DFT results

Calculations on Be4Si3CN8 (C2, monoclinic) ([001] axis strained uniaxially by -1.2%) with B3LYP yield a computed energy band gap of 5.52 eV.

With DFT (LDA), we obtain for HfSnS4 (P3m1, trigonal) (+1.5% biaxial (0001) strain at constant perpendicular cell length) a computed energy band gap of 0.98 eV.

Calculations on Co2PtPdSi2 (P4mm) with DFT-PBEsol yield a computed energy band gap of 0.00 eV.

When unstrained Li (bcc, Im-3m) is measured, the band gap is 0 eV (a metal, no gap). Calculations on Li (Im-3m) (+2.4% uniaxial strain along [001], other dimensions held) with DFT-HSE06 yield a computed energy band gap of 0.00 eV.

With mBEEF, we obtain for MgCdHgZnO4 (Cm, monoclinic) a computed energy band gap of 0.34 eV.

With DFT (LDA), we obtain for In2BiSbS2 (Cm, monoclinic) ([010] axis strained uniaxially by -3%) a computed energy band gap of 0.64 eV.

Measurements on unstrained RuGe (B20 cubic, P213) find a band gap of 0.15 eV (ceramic, electrical resistivity). With WC, we obtain for RuGe (R-3m, rhombohedral) (cell parameters taken from PtGe) a computed energy band gap of 0.00 eV.

Calculations on Cd2Zn3S2Se3 (Imm2, orthorhombic) ([010] axis strained uniaxially by -0.75%) with DFT-HSE06 yield a computed energy band gap of 2.02 eV.

Experimentally, Cu2Sb (P4/nmm) has a band gap of 0 eV (a metal, no gap). Calculations on dicopper antimonide (Fm-3m, cubic) with DFT (LDA) yield a computed energy band gap of 0.00 eV.

With DFT-HSE06, we obtain for Ti4NbCo (P4/mmm) (+4.5% shear strain between [001] and [100]) a computed energy band gap of 0.00 eV.

With DFT-PBEsol, we obtain for Ta5NbC2N4 (Amm2, orthorhombic) a computed energy band gap of 0.00 eV.

Calculations on Cs2AcLaSe2S2 (P2/m, monoclinic) with rev-vdW-DF2 yield a computed energy band gap of 2.19 eV.

With optB86b-vdW, we obtain for In2GaTe3 (P-3m1, trigonal) (+2% biaxial (0001) strain at constant perpendicular cell length) a computed energy band gap of 0.00 eV.

With DFT-HSE06, we obtain for ZnHgSe2 (Cm, monoclinic) a computed energy band gap of 0.93 eV.

Calculations on TiPtSe4 (P-3m1, trigonal) with DFT (LDA) yield a computed energy band gap of 0.00 eV.

Calculations on RbCdClBr2 (P21/m) (+0.75% biaxial strain in the (001) plane) with LAK yield a computed energy band gap of 3.83 eV.